crystal & space group & case & theory & remark & result & measured \\
\hline
thallium lead iodide TlPbI$_{3}$ & Cmcm, orthorhombic & - & PET-MAD-S 1.6 (machine-learned potential) & - & E$_{form}$ -0.92 eV atom⁻¹ & - \\
CuInW2O8 & C2/c & - & HSE & - & theoretical band gap 1.52 eV & - \\
ordered In$_{0.5}$Al$_{0.5}$N & I$\bar{4}$2d, tetragonal & neutral aluminum self-interstitial (Al$_{\mathrm{i}}$), 32-atom host supercell & GGA-PBEsol & - & largest host-atom relaxation distance 0.459 angstrom & - \\
beryllium zinc sulfide BeZn$_{2}$S$_{3}$ & P3m1, trigonal & - & PET-MAD-S 1.6 (machine-learned potential) & without LO-TO splitting & highest optical phonon frequency at Γ 607 cm-1 & - \\
intermetallic RuNiAl$_{2}$ & P4/mmm, tetragonal & neutral nickel vacancy (V$_{\mathrm{Ni}}$), referenced to the elemental phases, 32 atoms per supercell, biaxial ε$_{∥}$ = -3% in (001) & SevenNet-0 (machine-learned potential) & - & E$_{form}$ 1.19 eV & - \\
MoSeTe & P$\bar{6}$m2, hexagonal & bismuth-for-tellurium substitution (Bi$_{\mathrm{Te}}$), sublattice concentration 1/8 & LDA & doubtful: the moment doesn't fit the electron count, so bands are partly filled on this k-mesh & total spin moment per cell 0.742 Bohr magnetons; maximum site-projected spin moment 0.125 Bohr magnetons & - \\
ordered Ga$_{0.5}$Al$_{0.5}$Bi(11$\bar{2}$0) & P3m1, trigonal & t$_{film}$ = 8.9 Å & GGA-PBEsol & - & mean nearest-neighbour distance 2.721 angstrom; film thickness t from the outermost nuclear positions 7.312 angstrom; shortest interatomic distance d$_{min}$ 2.700 angstrom & - \\
BN & P$\bar{6}$m2, hexagonal & isolated sheet, 3-layer slab & HSE & - & theoretical minimum direct band gap 5.947 eV & BN (hexagonal (layered), P63/mmc): smallest direct gap = 6.42 eV (film, 300 K, photocurrent excitation spectroscopy) \\
indium vanadium oxide InVO$_{4}$ & I4$_{1}$/a, tetragonal & - & GGA-PBEsol & - & average high-frequency dielectric constant 5.956; isotropically averaged refractive index n(λ → ∞) 2.441 & - \\
intermetallic CoCu$_{3}$(111) & Pm$\bar{3}$m, cubic & t$_{film}$ = 4.1 Å & GGA-PBE & - & total magnetic moment per atom 0.44 μB/atom & - \\
PbGeO$_{4}$ & - & (010) surface slab, ~10 Å thick ({110} of the parent tetragonal lattice), outermost O replaced by Se & GGA-PBE & - & theoretical band gap 0.00 eV & - \\
magnesium cadmium telluride MgCd$_{2}$Te$_{3}$ & P3m1, trigonal & (11$\bar{2}$0) facet, t$_{film}$ = 7.0 Å & RPBE & doubtful: it includes the strain energy of another functional's geometry & surface energy per unit area 0.25 J/m² & - \\